Computed values

1. L11 PdPt: DFT-PBEsol lowest optical phonon at the zone centre (negative if imaginary) 108.0 cm⁻¹
2. MgPd3Au2 (P-3m1), on the lattice of MgPd3Cu2: DFT-r2SCAN lowest optical phonon at the zone centre (negative if imaginary) 101.8 cm⁻¹
3. Zn2Ni3W (P4/mmm, tetragonal): DFT-PBEsol lowest optical phonon at the zone centre (negative if imaginary) 95.84 cm⁻¹
4. Sr2GeO4 (P21/m, monoclinic): DFT-r2SCAN lowest optical phonon at the zone centre (negative if imaginary) -33.14 cm⁻¹, mean electronic relative permittivity 3.076, long-wavelength refractive index (mean over directions) 1.754
5. Mo2SSeTe2 (R3m, rhombohedral), (0001) biaxial strain, ε_∥ = +2.4%, ε_⊥ = 0: r2SCAN+rVV10 lowest optical phonon at the zone centre (negative if imaginary) 23.72 cm⁻¹
6. GeSiCSn (Cc, monoclinic), P = 5 GPa: PET-MAD-S 1.6+D3(BJ) (machine-learned potential) lowest optical phonon at the zone centre (negative if imaginary) 105.4 cm⁻¹
7. La2Zn (Cmcm, orthorhombic), lattice fixed to that of MgLa2: DFT-PBEsol lowest optical phonon at the zone centre (negative if imaginary) 25.09 cm⁻¹
8. Hg6STe5 (C222, orthorhombic): DFT-PBEsol lowest optical phonon at the zone centre (negative if imaginary) 17.47 cm⁻¹, mean lattice thermal conductivity at 300 K 0.606 W/(m K), mean lattice thermal conductivity at 300 K with a single isotope of each element 0.607 W/(m K)
9. stannite Cu2CdGeSe4 (I-42m), +1.6% uniaxial strain along [100]: PET-OMat-S+D3(BJ) (machine-learned potential) lowest optical phonon at the zone centre (negative if imaginary) 33.44 cm⁻¹
10. Ge3N2O3 (Cmcm): MACE-MPA-0 (machine-learned potential) lowest optical phonon at the zone centre (negative if imaginary) 52.02 cm⁻¹
11. SrTeF6 (Fm-3m, cubic): SevenNet-0 (machine-learned potential) lowest optical phonon at the zone centre (negative if imaginary) -97.45 cm⁻¹
12. Ir2Nb2Ca (I4/mmm, tetragonal): HISS lowest optical phonon at the zone centre (negative if imaginary) 126.7 cm⁻¹
13. AlInAsSb (P2221, orthorhombic): DFT-r2SCAN lowest optical phonon at the zone centre (negative if imaginary) 47.56 cm⁻¹
14. Bi3Rb3Te2SSe3 (Cm, monoclinic), lattice fixed to that of K3Bi3Te2SSe3: DFT-r2SCAN lowest optical phonon at the zone centre (negative if imaginary) 41.70 cm⁻¹
15. A15 V3Pt (Pm-3n), +0.8% biaxial strain in the (001) plane: CHGNet 0.3.0 (machine-learned potential) lowest optical phonon at the zone centre (negative if imaginary) -31.78 cm⁻¹
16. RbHI2 (I4/mcm, tetragonal): SevenNet-0 (machine-learned potential) lowest optical phonon at the zone centre (negative if imaginary) -872.5 cm⁻¹
17. GaCo2Y3 (P4/mmm, tetragonal): DFT-r2SCAN lowest optical phonon at the zone centre (negative if imaginary) 76.64 cm⁻¹
18. L12-ordered Pt3Co: DFT (LDA) lowest optical phonon at the zone centre (negative if imaginary) 124.8 cm⁻¹
19. beta-Ga2Se3, (001) in-plane biaxial strain of -0.8%: DFT-r2SCAN lowest optical phonon at the zone centre (negative if imaginary) 55.71 cm⁻¹, mean electronic relative permittivity 7.039, long-wavelength refractive index (mean over directions) 2.653 [lab value: unstrained Ga2Se3 (F-43m): refractive index = 2.7 (Wemple-DiDomenico fit to the index from reflectance below the gap); unstrained Ga2Se3 (phase not stated): electronic permittivity = 8.9]
20. Ni2LaMgP2 (P-3m1, trigonal), (11-20) in-plane biaxial strain of -1%: DFT-r2SCAN lowest optical phonon at the zone centre (negative if imaginary) 117.5 cm⁻¹
21. TaRuRh2 (P4/mmm): MACE-MPA-0 (machine-learned potential) lowest optical phonon at the zone centre (negative if imaginary) 107.0 cm⁻¹
22. NbAgCo3Ni (R3m), +0.75% biaxial strain in the (0001) plane: DFT-r2SCAN lowest optical phonon at the zone centre (negative if imaginary) 119.5 cm⁻¹
23. Al2Zn2Se5 (P-3m1, trigonal): SevenNet-l3i5+D3(BJ) (machine-learned potential) lowest optical phonon at the zone centre (negative if imaginary) -73.77 cm⁻¹
24. L12 TiPd3 (Pm-3m), +1% biaxial strain in the (001) plane: DFT-r2SCAN lowest optical phonon at the zone centre (negative if imaginary) 128.3 cm⁻¹